{"formula": "LiCaF₃", "sg": "No. 20", "xc": "r²SCAN0", "magnetic moment [μB per atom]": 0.00}
{"formula": "2-MnP₄", "sg": "No. 2", "xc": "r²SCAN+rVV10", "shear modulus [GPa]": 126.6, "Young's modulus [GPa]": 296}
{"formula": "BaBeSn₂S₆", "sg": "No. 1", "xc": "DFT (r2SCAN)", "magnetic moment [μB per atom]": 0.00}
{"formula": "NaTi₂VSe₄", "sg": "No. 164", "case": "element: Na", "xc": "r²SCAN+rVV10", "energy above rivals once emptied of Na [meV per atom]": 85}
{"formula": "anti-Ruddlesden-Popper Sr₄P₂O", "sg": "No. 139", "xc": "r²SCAN+rVV10", "magnetic moment [μB per atom]": 0.00}
{"formula": "Rb₂NiP₂", "sg": "No. 74", "xc": "DFT (r2SCAN)", "remark": "the magnetic order is undecided", "largest atomic moment [μB]": 0.20}
{"formula": "FeNbO₄", "sg": "No. 12", "xc": "r²SCAN+rVV10", "formation energy [eV per atom]": -2.42}
{"formula": "TlGeBr₃", "sg": "No. 160", "xc": "hybrid DFT (HSE06)", "calculated band gap [eV]": 1.27}
{"formula": "LuCo₅", "sg": "No. 191", "xc": "DFT (r2SCAN)", "volume [Å³ per atom]": 13.4}
{"formula": "AgUF₆", "sg": "No. 84", "xc": "DFT (r2SCAN)", "largest atomic moment [μB]": 0.88, "magnetisation [T]": 0.00, "lead of parallel spins over the best other order [meV per magnetic atom]": -3}
{"formula": "KTl2MnCl5", "sg": "P4/mmm", "xc": "r²SCAN+rVV10", "magnetic moment [μB per atom]": 0.00}
{"formula": "Na₃Ni₃MnO₈", "sg": "No. 12", "xc": "r²SCAN+U", "formation energy [eV per atom]": -1.49}
{"formula": "Ca₂Pd₄GeSb", "sg": "No. 31", "xc": "DFT (r2SCAN)", "calculated band gap [eV]": 0.00}
{"formula": "CrTe2", "sg": "Fd-3m", "lab value": "CrTe2 (P-3m1): saturation moment per atom = 0.5667 μB", "xc": "DFT-PBE", "magnetic moment [μB per atom]": 0.87}
{"formula": "RbNi(SeH)Se", "sg": "No. 64", "xc": "DD-r²SCANH with spin-orbit coupling", "calculated band gap [eV]": 2.12}
{"formula": "Cs₅Cd₂F₉", "sg": "No. 139", "xc": "DFT (r2SCAN)", "density [g/cm³]": 5.00, "energy above competing phases [meV/atom]": 3, "cohesive energy [eV/atom]": 3.63}